Computed values

crystal  symmetry  case  functional  remark  average volume per atom [Å³ per atom]  experiment
Te (tellurium)  P3121, No. 152  -1% axial strain in the [0001] direction  DFT-PBEsol  doubtful: it relaxed to a cell whose proportions differ from the given one's by over 8%  32.1  unstrained Te (P3121): volume = 34.00 Å³/atom (diffraction)
Sn6Si3Ge  R3m, No. 160  at 1.5 GPa  PBE0  -  28.1  -
PdCuGa2  Fm-3m, No. 225  -  DFT (LDA)  -  13.5  -
WMoPtAl  F-43m, No. 216  -  DFT-HSE06  -  15.1  -